When Mo2N (I41/amd) is measured, the formation enthalpy is -69.61 kJ/mol (powder, 298 K, combustion calorimetry). GGA-PBEsol gives beta-Mo$_2$N a formation energy from the elements of -0.41 eV per atom.